DFT results

Compound & Space group & System & Method & Calculated band gap [eV] & lab value \\
\hline
α-BiB$_3$O$_6$ & - & - & WC & 3.88 & band gap = 4.55 eV (single crystal) \\
chalcopyrite AgGaSe2 & I-42d & - & PBEsol & 0.23 & band gap = 1.83 eV (chalcopyrite, 300 K) \\
ZrCo$_6$Ge$_3$Si$_3$ & P-6m2 & - & optB88-vdW & 0.00 & - \\
Cs$_2$CdSnBr$_5$Cl & Amm2 & lattice fixed to that of Cs$_2$PbSnBr$_5$Cl & PBE & 0.83 & - \\
SiO2 & P6222 & +2% biaxial strain in the (11-20) plane & HSE06 & 7.40 & unstrained SiO2 (phase not stated): band gap = 9.0 eV (indirect) \\
TaWAs$_2$ & Pmm2 & uniaxial [001] strain of -0.5% & LDA & 0.00 & - \\
Sc$_2$AlN$_3$ & Immm & - & r2SCAN & 0.88 & - \\
Ga$_3$Al & I4/mmm & - & PBEsol & 0.00 & - \\